DFT results

SrTa6O16 [Cm] by r2SCANh => calculated least direct gap 4.53 eV, calculated band gap with spin-orbit coupling 3.77 eV, density 8.06 g/cm³, energy above competing phases 14 meV/atom
VBa2O4 [P21/c] by r2SCAN+U => calculated least direct gap 1.06 eV
BiGeTe3 [R-3] by HSE06 => calculated least direct gap 0.83 eV, calculated band gap with spin-orbit coupling 0.16 eV
Rb2U3O14Te2 [P-1] by HSE06 => calculated least direct gap 3.98 eV, calculated band gap with spin-orbit coupling 3.54 eV
KSbS2 [C2/c] by HSE06 => calculated least direct gap 2.25 eV; vs experiment: band gap = 1.67 eV (polycrystal, 300 K, database entry flagged as not calculated)
In2CuAsS2 [I-4m2] by HSE06 => calculated least direct gap 0.67 eV
rock salt magnesium sulfide by HSE06 => calculated least direct gap 4.86 eV, density 2.67 g/cm³, energy above competing phases -801 meV/atom; vs experiment: density = 2.68 g/cm³ (cubic, theoretical density)
X2-scandium oxyorthosilicate by HSE06 => calculated least direct gap 6.43 eV